First-principles data

## ScIn (P4/mmm)
r2SCAN meta-GGA results
compression modulus: 72 GPa

## Ti3C2N (No. 71)
r2SCAN meta-GGA results
compression modulus: 276 GPa

## Y5Ge3 (P63/mcm)
r2SCAN meta-GGA results
compression modulus: 74 GPa

## YGe3 (No. 63)
DFT (PBEsol) results
compression modulus: 83 GPa

## Al4SnO7 (No. 31)
r2SCAN meta-GGA results
compression modulus: 53 GPa

## Mg3BiSb (No. 156)
r2SCAN meta-GGA results
compression modulus: 43 GPa

## Sr3Ni4In4 (I-43m)
r2SCAN meta-GGA results
compression modulus: 66 GPa

## Ti3GaC (No. 63)
r2SCAN meta-GGA results
compression modulus: 157 GPa

## Li2CaGeSe4 (No. 121)
r2SCAN meta-GGA results
compression modulus: 38 GPa

## V5P2N (Pbam)
r2SCAN meta-GGA results
compression modulus: 235 GPa

## V2GaC MAX phase
DFT (PBEsol) results
compression modulus: 192 GPa

## InV2O5 (Cmcm)
r²SCAN+U results
compression modulus: 174 GPa

## α-AlF3 (No. 167)
r2SCAN meta-GGA results
compression modulus: 47 GPa
expt.: bulk modulus 53.06 GPa (powder, 295 K, diamond-anvil X-ray diffraction)

## (NO)(BrF4) (No. 108)
r²SCAN+rVV10 results
compression modulus: 27 GPa

## calcium ferrite-type SrIn2O4
r2SCAN meta-GGA results
compression modulus: 147 GPa

## MoFeP (No. 62)
r2SCAN meta-GGA results
compression modulus: 284 GPa

## LiBaSb (No. 194)
r2SCAN meta-GGA results
compression modulus: 32 GPa

## BaSr2(AsO4)2 (No. 166)
r2SCAN meta-GGA results
compression modulus: 87 GPa

## Na4Li5(BO3)3 (C2/c)
r2SCAN meta-GGA results
compression modulus: 70 GPa

## L12 Ti3Al (Pm-3m)
r2SCAN meta-GGA results
compression modulus: 109 GPa
expt.: Ti3Al (P63/mmc): bulk modulus 113 GPa

## Ti4AlC3 (P63/mmc)
r2SCAN meta-GGA results
compression modulus: 183 GPa

## SrTeO4 (No. 88)
r2SCAN meta-GGA results
compression modulus: 74 GPa

## Al2Se3 (No. 167)
r2SCAN meta-GGA results
compression modulus: 83 GPa

## CuTaS3 (No. 62)
r²SCAN+rVV10 results
compression modulus: 55 GPa

## Ba3NiO4 (R-3)
r²SCAN+U results
compression modulus: 77 GPa

## Ca2NiIrO6 (No. 14)
r2SCAN meta-GGA results
compression modulus: 157 GPa

## cubic BAs (No. 216)
DFT (PBEsol) results
compression modulus: 140 GPa
expt.: bulk modulus 148 GPa (zinc blende)

## Ba3HfNb4O15 (P4bm)
r²SCAN+rVV10 results
compression modulus: 147 GPa

## Mo4N3 (No. 194)
r2SCAN meta-GGA results
compression modulus: 350 GPa

## PbS2 (No. 164)
r²SCAN+rVV10 results
compression modulus: 34 GPa

## Ga4SnSb2Te (No. 121)
r²SCAN+rVV10 results
compression modulus: 51 GPa

## Zn2Ge2As3P (No. 5)
r2SCAN meta-GGA results
compression modulus: 73 GPa